Simulation summary

PBEsol gives FeNiAu2 [P4mm] an average DOS within approximately ±0.4 eV of the Fermi level of 0.793 states/eV per atom, a spin polarization near EF of -57.92 % and a largest atomic spin magnetic moment of 2.767 Bohr magnetons.
PBEsol gives MnB2 [P6/mmm, No. 191] (remark: not the ground state) a cell volume per atom of 7.3 Å^3/atom. As measured, MnB2 (P6/mmm) has a volume of 7.93 Å³/atom (diffraction).
r2SCAN gives PtAuAl [Cmmm, No. 65] (1/1 superlattice) a Debye temperature from elastic constants of 176.6 K.
PET-OMAD-S (machine-learned potential) predicts that PtSi2 [Fm-3m, No. 225] has a formation energy of -0.50 eV atom⁻¹.
r2SCAN gives V5Pd [P4/mmm, No. 123] (remark: doubtful: two programs disagree under PBEsol) a n at 589 nm of 3.105, an Im(ñ) at 589 nm of 3.720 and an Im(ñ) at 193 nm of 2.326.
HSE06 predicts that HfZrTiAlN [Amm2, No. 38] (1/1 superlattice) has a cell volume per atom of 15.9 Å^3/atom.
PBEsol+DMFT gives MoWB4 [R3m] (1 + 1 superlattice) a largest long-lived d-shell local moment in the paramagnetic state of 0.072 Bohr magnetons, a largest instantaneous d-shell magnetic moment of 1.723 Bohr magnetons and a QP mass enhancement of 1.044.
LDA gives B2 VRu an average DOS within approximately ±0.4 eV of the Fermi level of 1.651 states/eV per atom.
SevenNet-0 (machine-learned potential) predicts that Eu2HFCl2 [P-4m2, No. 115] (1/1 superlattice) has a cell volume per atom of 19.4 Å^3/atom.
MS-B86bl gives Mg2ZrTiO6 [R3] (2 + 2 superlattice) an electron effective mass m* of 4.36 mₑ.
mBEEF predicts that NbMoAs2 [Imm2] (1 + 1 superlattice) (remark: doubtful: it includes the strain energy of another functional's geometry) has a formation energy of -0.49 eV atom⁻¹.
TM gives CdSiN2 [I-42d] a cell volume per atom of 11.8 Å^3/atom.
r2SCAN predicts that NiPtO4 [P-3m1, No. 164] (2/2 superlattice) has an electron effective mass m* of 1.29 mₑ.
HISS predicts that ZrNb2Cd [P42/mmc, No. 131] has an average DOS within approximately ±0.4 eV of the Fermi level of 0.843 states/eV per atom.
r²SCAN+rVV10 gives Zr2CoNiGe2 [P21/c, No. 14] (2/2 superlattice) an average DOS within approximately ±0.4 eV of the Fermi level of 0.601 states/eV per atom.
PBEsol gives Mn2CoGa [F-43m, No. 216] (remark: doubtful) a formation energy of -0.17 eV atom⁻¹.
LDA gives CdTiAlGa [Pmmm] (1 + 1 superlattice) a cell volume per atom of 15.9 Å^3/atom.
WC predicts that ferroelectric LiTaO3 has an electron effective mass m* of 0.97 mₑ.
optPBE-vdW gives CdI2-type VTe2 a net magnetization of 0.29 Bohr magnetons per atom.
PBEsol gives MgAuB4 [P6/mmm, No. 191] (2/2 superlattice) a cell volume per atom of 9.9 Å^3/atom.
EAM (force field) predicts that Pt2Pd2Fe3Co3 [Pmn21, No. 31] (2/2 superlattice) has a bulk modulus K of 189 GPa.
PET-OMat-S (machine-learned potential) predicts that W2IrPt5 [Amm2, No. 38] has a cell volume per atom of 15.5 Å^3/atom.
HSE12 gives a 2D form of Ca2In2S5 (2L, θ = 180°, S atop S) an electron affinity (EA) of 4.32 eV.
PBEsol+DMFT predicts that MoRuSi [P-6m2, No. 187] has a largest long-lived d-shell local moment in the paramagnetic state of 0.073 Bohr magnetons, a largest instantaneous d-shell magnetic moment of 1.772 Bohr magnetons and a QP mass enhancement of 1.128.
BEEF-vdW predicts that ZrSeTe [P-3m1, No. 164] has a cell volume per atom of 30.3 Å^3/atom.
r2SCAN gives TaNb2Mo3 [Cmmm, No. 65] a calculated density of 10.86 g/cm^3, an average nearest-neighbour interatomic distance of 2.785 Å, a lattice parameter a of 4.553 Å, a b-axis lattice constant of 13.66 Å, a lattice parameter c of 3.220 Å and a mean interatomic distance between tantalum and its 8 nearest neighbouring atoms of 2.790 Å.
PBEsol gives CaPt2BiSb [P21/m] a formation energy of -0.63 eV atom⁻¹.
PBEsol gives CoPd3 [P63/mmc] a net magnetization of 0.78 Bohr magnetons per atom. Experimentally, CoPd3 (phase not stated) has a saturation moment per atom of 0.84 μB.
r2SCAN predicts that Nb2Fe [I4/mmm] has an average DOS within approximately ±0.4 eV of the Fermi level of 0.754 states/eV per atom, a spin polarization near EF of 23.68 %, a G_Hill of 54.57 GPa, a Young's modulus (Voigt–Reuss–Hill average) of 148.0 GPa, a stiffness matrix element C11 of 254.3 GPa and a stiffness matrix element C12 of 125.0 GPa.
WC predicts that SnPbSb2O4ICl [Amm2, No. 38] (1/1 superlattice) (remark: doubtful: it includes the strain energy of another functional's geometry) has a formation energy of -1.23 eV atom⁻¹.
r2SCAN predicts that MgGeSbAs [I212121] (1 + 1 superlattice) has an electron effective mass m* of 0.08 mₑ.
B3PW91 predicts that AlGaSe3 [Pmm2, No. 25] (1/1 superlattice) has a calculated band-gap energy of 2.21 eV.